compound; symmetry; method; result; experiment
α-Ti; P6₃/mmc, #194; PBE; atomic volume 17.4 A^3/atom; volume 17.66 Å³/atom (diffraction)
LiRuBrF₅; P4/n, #85; r2SCAN+rVV10; atomic volume 15.8 A^3/atom; -
AgNiF6; P-1; r2SCAN+U; computed electronic band gap 0.46 eV; -
NaHgP; P6₃/mmc, #194; HSE06; "ρ 6.04 g/cc; decomposition energy ΔEd (compound minus competing phases) 67 meV/atom"; -
Cr₂(CN₂)₃; C2/m, #12; r2SCAN; atomic volume 11.1 A^3/atom; -
BaGeOS₂; P2₁2₁2₁, #19; r2SCAN+rVV10; computed electronic band gap 3.70 eV; BaGeOS2 (orthorhombic): band gap 4.43 eV
MgAl₂Te₄; I4̄, #82; r2SCAN+rVV10; magnetic moment 0.00 Bohr magnetons per atom; -
ordered K₀.₅Na₀.₅C; Pnma, #62; DD-RSH-CAM; computed difference between the lowest direct and fundamental band gaps (E_dir − Eg) in DD-RSH-CAM 0.00 eV; -
BiMgTaO₆; P4̄2₁m, #113; HSE06; computed minimum direct band gap 1.80 eV; -
RbGdS₂; R3̄m, #166; PBE; "ρ 4.49 g/cc; decomposition energy ΔEd (compound minus competing phases) -171 meV/atom; cohesive energy per atom 4.51 eV/atom"; -
Ca₃Ni₄Ga₄; I4̄3m, #217; r2SCAN+rVV10; atomic volume 17.7 A^3/atom; -
CeCoAl₄; Pmma, #51; r2SCAN; formation enthalpy -0.49 eV/atom; -
Na2FeO3; C2/m; r2SCAN; "ρ 3.92 g/cc; cohesive energy per atom 4.20 eV/atom"; -
CoMnFe2O6; R3; HSE06; "maximum on-site magnetic moment 3.94 μB; spontaneous magnetization 0.00 T; lowest energy among non-FM spin configurations, referenced to FM -111 meV per magnetic atom"; -
Rh₃Zn₅; Pnma, #62; r2SCAN+rVV10; B0 177 GPa; -
Mg(N₃)₂; I4₁/amd, #141; HSE06; computed electronic band gap 5.74 eV; -